intermetallic NbV3Ni8 (Immm, No. 71)
functional: CHGNet 0.3.0 (machine-learned potential)
remark: without LO-TO splitting
maximum zone-center phonon frequency (no LO-TO splitting): 245 cm⁻¹

YGe2TaO8 (I-4m2, No. 119)
functional: r2SCAN meta-GGA
remark: without LO-TO splitting
maximum zone-center phonon frequency (no LO-TO splitting): 909 cm⁻¹

MgCd5S6 (magnesium cadmium sulfide) (Cm, No. 8), (010) biaxial strain, ε = -3.6%
functional: DFT (PBEsol)
remark: without LO-TO splitting
maximum zone-center phonon frequency (no LO-TO splitting): 354 cm⁻¹

B-type Sc2O3 (C2/m, No. 12), under uniaxial strain of +1.5% in the [001] direction, other dimensions fixed
functional: DFT (PBEsol)
remark: without LO-TO splitting
maximum zone-center phonon frequency (no LO-TO splitting): 659 cm⁻¹
experimental value: unstrained Sc2O3 (Ia-3): highest zone-centre phonon 669 cm⁻¹ (powder, Raman)